First-principles data

Within PET-MAD-S 1.6 (machine-learned potential), TiWIrAl (F4̄3m) is found to have a volume of 14.9 Å³ per atom. Within DFT-LDA, Al2AsSb (P-4m2) (+1.2% uniaxial strain along [001]) is found to have a volume of 25.4 Å³ per atom. Experimentally, unstrained ZrN (Fm-3m) has a volume of 11.99 Å³/atom (diffraction). Within GGA-PBE, rock-salt ZrN (Fm3̄m) (-0.75% biaxial strain in the (001) plane) is found to have a volume of 12.0 Å³ per atom. In the lab, unstrained NiB (Cmcm) shows a volume of 8.02 Å³/atom (diffraction). CrB-type NiB (-2.4% biaxial strain in the (100) plane) was studied in GGA-PBE, where its volume equals 7.9 Å³ per atom. Within r²SCAN, AuCu3-type YSn₃ is found to have a volume of 25.9 Å³ per atom. Within PET-MAD-S 1.6 (machine-learned potential), ordered Sc₀.₅In₀.₅N (P3m1) (-1% biaxial strain in the (0001) plane) is found to have a volume of 14.9 Å³ per atom. Experimentally, unstrained Ni3Sn2S2 (R-3m) has a volume of 16.25 Å³/atom (diffraction). shandite-type Ni₃Sn₂S₂ (+1.5% biaxial strain in the (0001) plane) was studied in r²SCAN, where its volume equals 16.6 Å³ per atom. Experimentally, Al (Fm-3m) has a volume of 16.60 Å³/atom (diffraction). Al (Fm3̄m) was studied in EAM (force field), where its volume equals 16.4 Å³ per atom. Within DFT-LDA, NiCuAl₂ (R3m) is found to have a volume of 12.6 Å³ per atom. NbTi₃N₄ (Cmmm) was studied in GFN1-xTB (tight binding), where its volume equals 8.5 Å³ per atom. Experimentally, K2Se (Fm-3m) at ambient pressure has a volume of 37.69 Å³/atom (diffraction). Within GGA-PBEsol, antifluorite K2Se (Fm-3m) (at 2 GPa) is found to have a volume of 33.2 Å³ per atom. Within DFT-LDA, CaRu₂P₂ (I4/mmm) is found to have a volume of 15.3 Å³ per atom. In the lab, LuH2 (Fm-3m) shows a volume of 10.62 Å³/atom (diffraction). fluorite-type LuH₂ (Fm3̄m) was studied in GGA-PBEsol, where its volume equals 10.2 Å³ per atom. Within RPBE, TiWN (P3m1) is found to have a volume of 12.5 Å³ per atom. Measurements on unstrained SiS2 (Ibam) find a volume of 24.65 Å³/atom (diffraction). orthorhombic SiS₂ (-1.2% biaxial strain in the (100) plane) was studied in PBE+D3(BJ), where its volume equals 23.2 Å³ per atom. Measurements on MgS (Fm-3m) find a volume of 17.61 Å³/atom (diffraction). Within GGA-PBEsol, rock-salt MgS (Fm-3m) is found to have a volume of 17.4 Å³ per atom.